Pb6HgZnTe8 (lead mercury zinc telluride) in P2/m was studied in GFN1-xTB (tight binding), where its Voigt–Reuss–Hill shear modulus equals 32.34 GPa and its E_VRH equals 85.75 GPa.

Within CHGNet 0.3.0 (machine-learned potential), LiTiWO5 (lithium titanium tungsten oxide) in Amm2 is found to have a Voigt–Reuss–Hill shear modulus of 27.27 GPa, an E_VRH of 73.54 GPa, a νH of 0.348, a speed of sound (longitudinal, polycrystalline) of 4.632 km s⁻¹, a polycrystalline shear wave velocity of 2.235 km s⁻¹ and an elastic-constant Debye temperature TD of 325.6 K.

Al6P5N in P31m was studied in GFN1-xTB (tight binding), where its Voigt–Reuss–Hill shear modulus equals 36.23 GPa, its E_VRH equals 93.13 GPa, its C11 equals 124.1 GPa, its C12 equals 54.05 GPa, its C13 equals 37.77 GPa and its C33 equals 143.8 GPa.

In the lab, Y2O3 (Ia-3) shows a shear modulus of 67 GPa, a Young's modulus of 170 GPa (ceramic) and a longitudinal speed of sound of 6.876 km/s (polycrystal, 99.99% dense, ultrasonic pulse-echo). In the lab, Y2O3 (cubic, Ia-3) shows a Poisson's ratio of 0.3 (293 to 1273 K). Within PBE, A-type yttrium oxide is found to have a Voigt–Reuss–Hill shear modulus of 42.45 GPa, an E_VRH of 115.6 GPa, an energy per atom referenced to the Ia-3 structure of 71.30 meV/atom, a νH of 0.362 and a speed of sound (longitudinal, polycrystalline) of 5.998 km s⁻¹.